First-principles data

Cd1 Mg2 O4 Sn1 (No. 6) | r²SCAN+D3(BJ) | calculated maximum bandgap in the neighbourhood of the Fermi energy: 0.827 eV | calculated highest occupied to lowest unoccupied eigenvalue gap: 0.827 eV
ordered MoS$_{1.5}$Te$_{0.5}$ (No. 156) | PBE0@PBE | calculated maximum bandgap in the neighbourhood of the Fermi energy: 1.361 eV | calculated highest occupied to lowest unoccupied eigenvalue gap: 1.361 eV
Cl2 P2 Ti1 Zr1, Ti-site Ga (Ga$_{\mathrm{Ti}}$) in a sheet, sublattice concentration 1/6 | HSEsol | calculated maximum bandgap in the neighbourhood of the Fermi energy: 1.337 eV | calculated highest occupied to lowest unoccupied eigenvalue gap: 0.711 eV | net magnetic moment of the simulation cell (spin only): 1 Bohr magnetons | largest single-site spin moment (m$_{max}$): 0.162 Bohr magnetons
ordered In$_{0.75}$Ga$_{0.25}$P (No. 1) | hybrid DFT (HSE06) | calculated maximum bandgap in the neighbourhood of the Fermi energy: 1.503 eV | calculated highest occupied to lowest unoccupied eigenvalue gap: 1.503 eV [expt.: In0.75Ga0.25P (P63mc): band gap = 1.6 eV (nanostructure, 10 K, photoluminescence assigned to band-to-band emission)]
Li1 Rb1 S1 (No. 129) | optB88-vdW | calculated maximum bandgap in the neighbourhood of the Fermi energy: 2.929 eV | calculated highest occupied to lowest unoccupied eigenvalue gap: 2.929 eV
H2MnO2 (C2/m), Bi substituting for Mn, 1 in 6 | hybrid DFT (HSE06) | calculated maximum bandgap in the neighbourhood of the Fermi energy: 1.295 eV | calculated highest occupied to lowest unoccupied eigenvalue gap: 1.256 eV | net magnetic moment of the simulation cell (spin only): 4 Bohr magnetons | largest single-site spin moment (m$_{max}$): 4.612 Bohr magnetons
Pt1 S1 Sn1 (No. 198), S-site As (As$_{\mathrm{S}}$), sublattice concentration 1/8 | DFT (PBE) | calculated maximum bandgap in the neighbourhood of the Fermi energy: 0.378 eV | calculated highest occupied to lowest unoccupied eigenvalue gap: 0.000 eV
Ag3 Br1 Cl5 Li3 (No. 156), Ag-site Au (Au$_{\mathrm{Ag}}$) (site 1 of 3), sublattice concentration 1/9 | HSE06@PBE | calculated maximum bandgap in the neighbourhood of the Fermi energy: 2.278 eV | calculated highest occupied to lowest unoccupied eigenvalue gap: 2.278 eV
Sn4S5Se3 (R3m), neutral Se vacancy, 24-atom cell | hybrid DFT (HSE06) | calculated maximum bandgap in the neighbourhood of the Fermi energy: 0.686 eV | calculated highest occupied to lowest unoccupied eigenvalue gap: 0.686 eV [expt.: undoped SnS1.25Se0.75 (alloy, P-3m1): optical gap = 1.71 eV (300 K, piezoreflectance)]
Ge2 O8 Si1 Sn1 (No. 12), Sn-site Al (Al$_{\mathrm{Sn}}$), sublattice concentration 1/4 | DFT (PBEsol) | calculated maximum bandgap in the neighbourhood of the Fermi energy: 2.153 eV | calculated highest occupied to lowest unoccupied eigenvalue gap: 0.000 eV
ordered Sn$_{0.5}$Si$_{0.5}$O$_2$ (No. 20) | hybrid DFT (HSE06) | calculated maximum bandgap in the neighbourhood of the Fermi energy: 4.714 eV | calculated highest occupied to lowest unoccupied eigenvalue gap: 4.714 eV
Ge2 Hf1 O8 Zr1 (No. 82) | DFT (PBE) | calculated maximum bandgap in the neighbourhood of the Fermi energy: 4.100 eV | calculated highest occupied to lowest unoccupied eigenvalue gap: 4.100 eV
MgGeTi2O6 (R3), neutral O vacancy (3-fold site), 40-atom cell | DFT (r2SCAN) | calculated maximum bandgap in the neighbourhood of the Fermi energy: 1.204 eV | calculated highest occupied to lowest unoccupied eigenvalue gap: 0.655 eV
Ba1 F6 Li2 Sr1 (No. 123) | DFT-LDA | calculated maximum bandgap in the neighbourhood of the Fermi energy: 6.626 eV | calculated highest occupied to lowest unoccupied eigenvalue gap: 6.626 eV
ZnCdGaAl3O8 (R3m) | DFT (PBE) | calculated maximum bandgap in the neighbourhood of the Fermi energy: 2.919 eV | calculated highest occupied to lowest unoccupied eigenvalue gap: 2.919 eV
cubic perovskite CsCdBr3 (Pm-3m), Au substituting for Cd, 14.3% Au | DFT (r2SCAN) | calculated maximum bandgap in the neighbourhood of the Fermi energy: 0.501 eV | calculated highest occupied to lowest unoccupied eigenvalue gap: 0.000 eV [expt.: undoped CsCdBr3 (P63/mmc): optical gap = 4.1 eV (experimental value quoted from earlier work)]
karrooite (MgTi2O5) (Cmcm), neutral O vacancy (next to 2 Mg and 2 Ti), 48-atom cell | DFT (PBE) (remark: doubtful: the moment doesn't fit the electron count, so bands are partly filled on this k-mesh) | calculated maximum bandgap in the neighbourhood of the Fermi energy: 2.871 eV | calculated highest occupied to lowest unoccupied eigenvalue gap: 0.000 eV [expt.: undoped MgTi2O5 (Cmcm): band gap = 3.6 eV (298 K)]
Cr1 Mn2 O6, Cr-site Sb (Sb$_{\mathrm{Cr}}$) in a sheet, sublattice concentration 1/4 | DFT (PBEsol) | calculated maximum bandgap in the neighbourhood of the Fermi energy: 0.458 eV | calculated highest occupied to lowest unoccupied eigenvalue gap: 0.000 eV
ordered Sr$_{0.5}$Ca$_{0.5}$F$_2$ (No. 166), Ca-site In (In$_{\mathrm{Ca}}$), -1.5% equibiaxial strain in (0001) ∥ cubic {111}, replacing 1 in every 4 | DFT (PBEsol) | calculated maximum bandgap in the neighbourhood of the Fermi energy: 3.813 eV | calculated highest occupied to lowest unoccupied eigenvalue gap: 0.132 eV
ordered Al$_{0.25}$In$_{0.75}$P (No. 215), neutral native P interstitial (P$_{\mathrm{i}}$), 32-atom supercell | hybrid DFT (HSE06) | calculated maximum bandgap in the neighbourhood of the Fermi energy: 0.888 eV | calculated highest occupied to lowest unoccupied eigenvalue gap: 0.888 eV | net magnetic moment of the simulation cell (spin only): 1 Bohr magnetons | largest single-site spin moment (m$_{max}$): 0.247 Bohr magnetons [expt.: Al0.25In0.75P (alloy, P63mc): band gap = 2.05 eV (nanostructure, 300 K, cathodoluminescence)]
Cu2 O1 (No. 224) | hybrid DFT (HSE06) | calculated maximum bandgap in the neighbourhood of the Fermi energy: 2.150 eV | calculated highest occupied to lowest unoccupied eigenvalue gap: 2.150 eV [expt.: band gap = 2.1 eV (direct)]
monoclinic HfO2 (P21/c), neutral O vacancy (4-fold site), 24-atom cell | DFT (PBE) | calculated maximum bandgap in the neighbourhood of the Fermi energy: 2.147 eV | calculated highest occupied to lowest unoccupied eigenvalue gap: 1.459 eV [expt.: undoped HfO2 (monoclinic, P21/c): band gap = 6.0 eV (approximate)]
La1 Nb2 O8 Y1 (No. 5), Nb-site Ta (Ta$_{\mathrm{Nb}}$) (site 2 of 2), sublattice concentration 1/4 | DFT (PBEsol) | calculated maximum bandgap in the neighbourhood of the Fermi energy: 3.622 eV | calculated highest occupied to lowest unoccupied eigenvalue gap: 3.622 eV
Ba1 K2 Si4 (No. 46) | PBE0 | calculated maximum bandgap in the neighbourhood of the Fermi energy: 2.508 eV | calculated highest occupied to lowest unoccupied eigenvalue gap: 2.508 eV
antifluorite Li$_2$S (No. 225), S-site Cl (Cl$_{\mathrm{S}}$), dopant: Cl, 7.69% | DFT (PBEsol) | calculated maximum bandgap in the neighbourhood of the Fermi energy: 3.215 eV | calculated highest occupied to lowest unoccupied eigenvalue gap: 0.000 eV
Cd2HgS3 (P3m1), neutral S vacancy (site 6 of 6), 36-atom cell | PBE+D3 | calculated maximum bandgap in the neighbourhood of the Fermi energy: 0.549 eV | calculated highest occupied to lowest unoccupied eigenvalue gap: 0.549 eV
ordered PbSe$_{0.25}$S$_{0.75}$ (No. 221) | HSE06@PBE | calculated maximum bandgap in the neighbourhood of the Fermi energy: 0.555 eV | calculated highest occupied to lowest unoccupied eigenvalue gap: 0.555 eV
willemite-II Si3N4 (I-43d), Ge substituting for N, 1 in 16 | HSE06@PBE | calculated maximum bandgap in the neighbourhood of the Fermi energy: 2.432 eV | calculated highest occupied to lowest unoccupied eigenvalue gap: 1.083 eV | net magnetic moment of the simulation cell (spin only): 1 Bohr magnetons | largest single-site spin moment (m$_{max}$): 0.158 Bohr magnetons [expt.: undoped Si3N4 (amorphous): band gap = 5.0 eV (stoichiometric)]
Ge2 O8 Ti1 Zr1 (No. 21), neutral native O interstitial (O$_{\mathrm{i}}$), 36-atom supercell | DFT (PBEsol) | calculated maximum bandgap in the neighbourhood of the Fermi energy: 2.762 eV | calculated highest occupied to lowest unoccupied eigenvalue gap: 2.762 eV
Al1 N3 Sc2 (No. 164) | DFT (PBEsol) | calculated maximum bandgap in the neighbourhood of the Fermi energy: 0.264 eV | calculated highest occupied to lowest unoccupied eigenvalue gap: 0.264 eV
Cl1 Cs1 H1 K1 (No. 99), neutral H monovacancy (V$_{\mathrm{H}}$), 32-atom supercell | HSE06@PBE | calculated maximum bandgap in the neighbourhood of the Fermi energy: 2.509 eV | calculated highest occupied to lowest unoccupied eigenvalue gap: 0.881 eV | net magnetic moment of the simulation cell (spin only): 1 Bohr magnetons | largest single-site spin moment (m$_{max}$): 0.012 Bohr magnetons
Al4 Mg1 O8 Zn1 (No. 1), Al-site In (In$_{\mathrm{Al}}$) (site 4 of 4), sublattice concentration 1/8 | HSE06@PBE | calculated maximum bandgap in the neighbourhood of the Fermi energy: 4.631 eV | calculated highest occupied to lowest unoccupied eigenvalue gap: 4.631 eV